r2SCAN+rVV10 predicts that K₄CdZnS₄ (Pccm, no. 49) has a volume of 27.0 Å^3/atom. r2SCAN+rVV10 predicts that KMnO₄ (I4₁/a, no. 88) has a volume of 15.2 Å^3/atom. In the lab, KMnO4 (Pnma) shows a volume of 16.20 Å³/atom (diffraction). r2SCAN+rVV10 gives Ta2CSe2 (P-3m1) a volume of 17.3 Å^3/atom. DFT (r2SCAN) gives RbBe₂F₅ (P321, no. 150) a volume of 14.4 Å^3/atom. When RbBe2F5 (P1) is measured, the volume is 14.31 Å³/atom (diffraction). r2SCAN+U predicts that MnV₅O₆ (Pmm2, no. 25) has a volume of 10.2 Å^3/atom. r2SCAN+rVV10 gives HfBe₄C₃ (P3̄m1, no. 164) a volume of 8.5 Å^3/atom. r2SCAN+U gives LiVF₃ (Pmn2₁, no. 31) a volume of 11.3 Å^3/atom. DFT (r2SCAN) predicts that SrPd₃B (Pm3̄m, no. 221) (no spin) has a volume of 16.6 Å^3/atom. r2SCAN+U gives LiCoNbO4 (P212121) a volume of 11.2 Å^3/atom. DFT (r2SCAN) predicts that Li2CoTe2 (Pmma) has a volume of 25.1 Å^3/atom. DFT (r2SCAN) gives NbNiBe₄ (Cmmm, no. 65) a volume of 9.9 Å^3/atom. r2SCAN+rVV10 predicts that SnBr₂ (C2/m, no. 12) has a volume of 31.2 Å^3/atom. DFT-PBEsol predicts that ThIr₃B₂ (P6/mmm, no. 191) has a volume of 13.7 Å^3/atom. Experimentally, it has a volume of 13.84 Å³/atom (diffraction). DFT (r2SCAN) predicts that CuZnSiB₃S₈ (P4̄, no. 81) has a volume of 16.5 Å^3/atom. r2SCAN+rVV10 predicts that Ca₄Sb₃ (I4̄3d, no. 220) (no spin) has a volume of 29.9 Å^3/atom. DFT (r2SCAN) predicts that SrOs2O6 (C2/m) has a volume of 12.9 Å^3/atom. r2SCAN+U predicts that Sr₂CoO₄ (Cmmm, no. 65) has a volume of 13.1 Å^3/atom. DFT (r2SCAN) predicts that LaCu3Cr4O12 (Im-3) has a volume of 9.7 Å^3/atom. DFT (r2SCAN) gives LaZn₂Sb₂ (P3̄m1, no. 164) (no spin) a volume of 26.4 Å^3/atom. r2SCAN+U gives CuCrF₅ (P1̄, no. 2) a volume of 12.2 Å^3/atom. DFT-PBE predicts that ZnMnS₂ (I4̄2d, no. 122) has a volume of 20.5 Å^3/atom. r2SCAN+rVV10 gives WSeBr₃ (C2/m, no. 12) a volume of 26.8 Å^3/atom. DFT (r2SCAN) gives Cs₃As (Fm3̄m, no. 225) a volume of 43.3 Å^3/atom. Experiment gives Cs3As (P63cm) a volume of 46.77 Å³/atom (293 K, diffraction). DFT (r2SCAN) predicts that Mg₂Ru (I4/mmm, no. 139) has a volume of 16.5 Å^3/atom.